In experiments on Sc2ZnSe4 (Fd-3m), the band gap is 1.35 eV (powder, diffuse reflectance) and the band gap is 1.33 eV (powder, band-to-band photoluminescence peak). According to DFT-HSE06, Sc2ZnSe4 (space group Pnma, no. 62) has a theoretical Eg^dir of 2.08 eV and a theoretical fundamental gap including spin–orbit effects of 1.93 eV. According to DFT-HSE06, Lu2GeO5 (space group Pnnm, no. 58) has a total magnetic moment per atom of 0.00 Bohr magnetons per atom. According to DFT-r2SCAN, the (0001) surface of Ni3GaGeSi4 (space group P3m1) (no spin) has a surface energy of 0.94 J m⁻². According to DFT-r2SCAN, Zr4GeN2 (space group Cmcm, no. 63) has a G of 96 GPa and an elastic modulus (E) of 245 GPa.